PBEsol predicts that B2 ErZn (remark: not the ground state) has a compression modulus of 55 GPa. PBEsol+D3(BJ) gives CuAgIn$_{5}$Sn (P4mm, No. 99) (external pressure of 1.5 GPa) (remark: doubtful) a near-Fermi-level density of states (DOS, window half-width ≈ 0.2 eV) of 0.352 states/eV per atom. PBEsol predicts that Sr$_{2}$PbZrO$_{6}$ (P4/mmm, No. 123) (constrained to the Sr$_{2}$TiZrO$_{6}$ lattice) has an average nearest-neighbor distance ⟨d$_{NN}$⟩ of 2.166 Å and a mean bond length between the Pb site and its 6 nearest neighbours of 2.022 Å. RPBE gives ZrMoO$_{6}$ (Pmm2, No. 25) (ε$_{biax}$ = -2% in the (100) plane) a near-Fermi-level density of states (DOS, window half-width ≈ 0.2 eV) of 0.960 states/eV per atom. PBEsol predicts that delta′-LiAl3 (Pm-3m) has a near-Fermi-level density of states (DOS, window half-width ≈ 0.2 eV) of 0.318 states/eV per atom and a mean Fermi velocity ⟨v$_{F}$⟩ of 11.95 10⁵ m/s. PBE gives Sr2ZrTiO6 (P4/mcc) (remark: doubtful) a harmonic average of the effective mass of holes over crystal directions of 2.251 m₀. Experiment gives HfO2 (P21/c) a volume of 11.53 Å³/atom (diffraction). PET-MAD-S 1.6 (machine-learned potential) gives rutile hafnium(IV) oxide (P4$_{2}$/mnm, No. 136) a mean atomic volume of 12.5 Å³/atom. PBEsol predicts that ordered Mg$_{0.5}$Cd$_{0.5}$Te (I-42d, No. 122) (+2% [001] uniaxial strain) has a lattice constant a of 6.405 Å, a c-axis length of 13.21 Å, a mass per unit volume of 4.804 g/cm³, an average nearest-neighbor distance ⟨d$_{NN}$⟩ of 2.796 Å, a shortest bond length from Te to its first coordination sphere of 2.790 Å and a longest Te–X distance (X = first-shell neighbor) of 2.816 Å. PBE gives Nb$_{8}$V$_{2}$Ge$_{7}$ (P-31m, No. 162) a lattice constant a of 7.789 Å and a c-axis length of 5.310 Å. In experiments on LaNbO4 (C2/c), the volume is 13.85 Å³/atom (diffraction). r2SCAN predicts that lanthanum orthoniobate (LaNbO$_{4}$) (P-4m2, No. 115) has a mean atomic volume of 12.6 Å³/atom. optB88-vdW gives TiMoN$_{2}$ (P-6m2, No. 187) (external pressure of 4 GPa) a near-Fermi-level density of states (DOS, window half-width ≈ 0.2 eV) of 0.570 states/eV per atom and a mean Fermi velocity ⟨v$_{F}$⟩ of 2.456 10⁵ m/s. PBE predicts that PbZnSSe (P3m1, No. 156) has a harmonic average of the effective mass of holes over crystal directions of 0.815 m₀.